DFT results

VMo5B4 (P4/m, No. 83) by r²SCAN → optical reflectivity R at 450 nm 52 %, optical reflectivity R at 550 nm 54 %, optical reflectivity R at 633 nm 59 %, optical reflectivity R at 650 nm 60 %
Ni3RhSi4 (Pm) by r²SCAN → average volume per atom 12 Å^3/atom
V3CP (Pnma, No. 62) by r²SCAN → Vzz(C) -0.80 ×10²¹ V/m², ηQ(C) 0.35, Vzz(P) 1.74 ×10²¹ V/m², ηQ(P) 0.44
CaFeZn2H8 (P-3, No. 147) by r²SCAN → hole effective mass mh* in the (001) plane 6.2 m_e, hole mass parallel to the c-axis 12 m_e
NaMgFeF6 (P321, No. 150) by HSE → calculated direct band gap 6.20 eV
barium hexafluororhodate(IV) (BaRhF6) (R-3, No. 148) by HSE → calculated direct band gap 2.32 eV
SrCaPbBr6 (P42nm, No. 102) by r2SCAN+rVV10 → average QTAIM charge of Sr 1.60 e, average QTAIM charge of Ca 1.58 e, average QTAIM charge of Pb 1.24 e, average QTAIM charge of Br -0.74 e
Zr3PTe3 (P21/m, No. 11) by r2SCAN+rVV10 → elastic constant C46 1.8 GPa
BaPdAuSn2 (P4/nmm, No. 129) by r²SCAN → electron occupation of the 5s subshell per tin atom 1.6, occupied Sn 5s band center relative to the Fermi level -7.34 eV, electron occupation of the 5p subshell per tin atom 3.0, occupied Sn 5p band center relative to the Fermi level -2.77 eV
NbRhIrCu (F-43m) by r²SCAN → Bader volume averaged over Nb sites 11.8 Å^3, Bader volume averaged over Rh sites 16.1 Å^3, Bader volume averaged over Ir sites 18.9 Å^3, Bader volume averaged over Cu sites 10.9 Å^3
Rb3Mn2F7 (I4/mmm, No. 139) by HSE → calculated Eg 5.2 eV
YNiGa (P-62m, No. 189) by r²SCAN → Bader volume averaged over Y sites 15.1 Å^3, Bader volume averaged over Ni sites 18.7 Å^3, Bader volume averaged over Ga sites 19.1 Å^3
Ba6AuIn (R-3, No. 148) by r²SCAN → modulus of rigidity 5.5 GPa, E-modulus 14.2 GPa, Poisson's ratio ν 0.29, ρ_calc 4.07 g/cc, B 11.4 GPa, universal elastic anisotropy (AU) 0.42
AgIr3O9 (P21/m, No. 11) by r²SCAN → Ir–O nearest-neighbor distance 1.87 Å, Ag–O nearest-neighbor distance 2.21 Å
WPd4 (R-3m, No. 166) by r²SCAN → Im ε_inter at ħω = 0.5 eV 97, Im ε_inter at ħω = 0.75 eV 77, Im ε_inter at ħω = 1 eV 62, Im ε_inter at ħω = 1.25 eV 48, Im ε_inter at ħω = 1.5 eV 38, Im ε_inter at ħω = 2 eV 26
Pb2GeI6 (R-3m) by r2SCAN+rVV10 → Ge–I nearest-neighbor distance 3.05 Å, Pb–I nearest-neighbor distance 3.22 Å
Cs2NaBiCl6 (R-3) by HSE → calculated Eg 4.7 eV; vs experiment: Cs2NaBiCl6 (Fm-3m): optical gap = 3.42 eV (UV-vis absorption)
Mg6RhAg2 (P-3m1, No. 164) by r²SCAN → Vzz(Rh) 0.21 ×10²¹ V/m², ηQ(Rh) 0.00, Vzz(Ag) -0.83 ×10²¹ V/m², ηQ(Ag) 0.00
YScPTe (R3m, No. 160) by r²SCAN → average volume per atom 24 Å^3/atom
LiCaAlN2 (P21/c, No. 14) by r²SCAN → size of the Ca NMR quadrupolar coupling CQ 3.05 MHz, frequency of the uppermost Ca NQR line 0.641 MHz, Vzz(Al) -1.03 ×10²¹ V/m², ηQ(Al) 0.55, size of the Al NMR quadrupolar coupling CQ 3.63 MHz, frequency of the uppermost Al NQR line 1.04 MHz
ThRuIn (C2/m, No. 12) by r²SCAN → unscreened Drude ħω_p 2.90 eV, unscreened plasma energy (minimum over polarisation directions) 2.57 eV, energy of the lowest-lying plasmon 14.58 eV, opaque-surface solar absorptance α_sol 46 %, visible light transmittance of a 10 nm film 22 %, energy width ΔE of the hyperbolic window 0.00 eV
LiLaPdGe2 (I-4m2, No. 119) by r²SCAN → orbital-resolved DOS at EF for La 5d (eV⁻¹ per La atom) 0.62, orbital-resolved DOS at EF for La 4f (eV⁻¹ per La atom) 0.086, orbital-resolved DOS at EF for Pd 4d (eV⁻¹ per Pd atom) 0.25, orbital-resolved DOS at EF for Ge 4s (eV⁻¹ per Ge atom) 0.036, orbital-resolved DOS at EF for Ge 4p (eV⁻¹ per Ge atom) 0.43
Rb2Zn3O4 (C2/c, No. 15) by r²SCAN → mh at 8° to the (100) plane normal 1.7 m_e, b-axis hole effective mass 2.3 m_e, hole mass 8° off the c-axis 3.1 m_e
LaNdCu2O4 (P-3m1, No. 164) by r²SCAN → formation energy per atom -2.5 eV per atom